Crystal & Space group & System & Theory & Remark & Theoretical largest eigenvalue gap in the neighborhood of the Fermi level [eV] & Theoretical HOMO-LUMO energy gap ΔE_HL [eV] & experiment \\
\hline
Sn5S6Se4 & P-3m1 & - & r²SCAN+D3(BJ) & - & 0.824 & 0.824 & SnS1.2Se0.8 (alloy, P-3m1): optical gap 1.71 eV (300 K, piezoreflectance) \\
PbCd2STe2 & P3m1 & neutral Pb-site vacancy (V_Pb), 24 atoms/cell & rev-vdW-DF2 & doubtful: it relaxed to a cell whose proportions differ from the given one's by over 8% & 0.552 & 0.000 & - \\